Simulation summary

GFN1-xTB (tight binding) run on Al6P4SbAs (Pm) finished: V/N = 22 Å³ per atom
PBE+D3(BJ) run on In3GaTe2Se2 (P3m1), +1% biaxial strain in the (0001) plane finished: out-of-plane strain ε⊥ for the (0001) orientation = -0.586 %
DFT-LDA run on BaCaZr₂O₆ (I4̄2m, no. 121) finished: calculated band-gap energy = 3.7 eV
GGA-PBEsol run on silicon dioxide (I4₁/amd, no. 141), external pressure of 9 GPa finished: V/N = 8 Å³ per atom [lab value: SiO2 (P3221) at ambient pressure: volume 12.57 Å³/atom (diffraction)]
SevenNet-l3i5 (machine-learned potential) run on In2PSb (P3m1) finished: V/N = 32 Å³ per atom
AM05 run on ScP₂S₄I (P4/mmm, no. 123), external pressure of 6 GPa finished: electronic DOS in a window of about ±0.2 eV centered on the Fermi energy = 0.265 states/eV per atom
PBE+D3(BJ) run on ReSSe (R3m) finished: heat of formation = -0.2 eV/atom
GGA-PBEsol run on natroxalate (NaCO₂), uniaxial strain ∥ [010]: +1% (remark: doubtful) finished: mh* (harmonic average over directions) = 5.646 m0
HSE03 run on Mg₃HgSTe₃ (P3m1, no. 156) finished: calculated band-gap energy = 1.2 eV
DFT-LDA run on Pb₂SnGeS₄, sheet finished: lattice constant a = 3.973 Å, b = 4.153 Å, average nearest-neighbor distance = 2.559 Å, distance between the outermost atomic planes = 8.305 Å
GGA-PBEsol run on Hf₃TiO₈ (Pm3̄m, no. 221) finished: heat of formation = -3.4 eV/atom
r²SCAN run on BiBa2NbO6 (P4/mmm) finished: V/N = 16 Å³ per atom
GW (G0W0@PBE) run on h-magnesia (P6₃/mmc, no. 194), (112̄0) in-plane biaxial strain of -0.8% finished: calculated smallest valence-to-conduction band gap at the same k-point = 5.540 eV [lab value: unstrained MgO (Fm-3m): band gap 7.8 eV (direct)]
r2SCAN+rVV10 run on NbMoS₂Se₂ (P3m1, no. 156) finished: electronic DOS in a window of about ±0.2 eV centered on the Fermi energy = 0.446 states/eV per atom
GGA-PBEsol run on Ti3VO8 (Cmmm), +2.4% biaxial strain in the (001) plane, other dimensions held finished: net magnetic moment μ = 0.1 μ_B/atom
GGA-PBE run on KLaSn₂O₆ (Fm3̄m, no. 225) (remark: doubtful) finished: V/N = 14 Å³ per atom
GGA-PBEsol run on Sn4As3 (R-3m), +3.6% uniaxial strain along [1-100] finished: lattice constant a = 4.184 Å, c lattice constant = 35.45 Å, ρ = 6.646 g cm⁻³, average nearest-neighbor distance = 2.807 Å, shortest center-to-vertex distance in the Sn coordination polyhedron = 2.770 Å, longest Sn bond length in the first coordination shell = 3.045 Å [lab value: unstrained Sn4As3 (R-3m): a = 4.087, c = 36.045 Å (X-ray diffraction)]
GGA-PBE run on CuAlPBr, sheet, +1% biaxial strain in its plane finished: average nearest-neighbor distance = 2.365 Å, distance between the outermost atomic planes = 3.670 Å, shortest center-to-vertex distance in the Al coordination polyhedron = 2.221 Å, longest Al bond length in the first coordination shell = 2.221 Å
r²SCAN run on hafnium diboride (P6/mmm, no. 191), in the unit cell of AlB₂ finished: average nearest-neighbor distance = 1.944 Å, Hf-site bond length averaged over the 12 nearest neighbours = 2.374 Å
DFT-LDA run on Ge₅Si (P3̄m1, no. 164), (0001) in-plane biaxial strain of -2% finished: lowest zone-center optical phonon frequency (negative if imaginary) = 41.49 cm⁻¹
r²SCAN run on MnNi₅O₈ (F4̄3m, no. 216) finished: max. atomic spin moment ms = 3.570 μ_B
rVV10 run on Hf₂ZrSe₄Te₂ (C2/m, no. 12), (100) in-plane biaxial strain of +4.5% finished: V/N = 30 Å³ per atom
non-SCC DFTB (tight binding) run on 4H-SiC (P63mc), +2.4% uniaxial strain along [1-100] finished: energy relative to the unstrained structure = 7.679 meV per atom, uniaxial tensile stress (negative in compression) = 9.162 GPa
GGA-PBEsol run on SnSiC₂ (P6₃mc, no. 186) finished: calculated smallest valence-to-conduction band gap at the same k-point = 2.127 eV
PET-OMat-S (machine-learned potential) run on Al7PAs6 (Imm2) finished: lowest zone-center optical phonon frequency (negative if imaginary) = 59.58 cm⁻¹
RPBE run on GST124 (I4̄m2, no. 119), external pressure of 1 GPa finished: calculated band-gap energy = 0.0 eV
DFT-LDA run on arsenolite (arsenic(III) oxide) finished: electron band mass = 0.74 m0
DFT-LDA run on Hf₂Ti₃N₅ (I4/mmm, no. 139) finished: V/N = 10 Å³ per atom
MACE-MPA-0+D3(BJ) (machine-learned potential) run on In₃GaP₄ (P4̄m2, no. 115), (001) in-plane biaxial strain of -1.6% finished: V/N = 24 Å³ per atom
GGA-PBEsol run on GeSi3C3Sn (C2), +1.5% biaxial strain in the (001) plane finished: energy relative to the unstrained structure = 5.275 meV per atom, direction-averaged in-plane stress σip (positive for tension) = 4.136 GPa
GGA-PBEsol run on Ga₂AlSbAs₂ (Cm, no. 8), (001) in-plane biaxial strain of -1% finished: V/N = 24 Å³ per atom
GGA-PBE run on δ-MoN (P63mc), +2% uniaxial strain along [0001], other dimensions held finished: electronic DOS in a window of about ±0.4 eV centered on the Fermi energy = 0.431 states/eV per atom, uniaxial tensile stress (negative in compression) = 13.79 GPa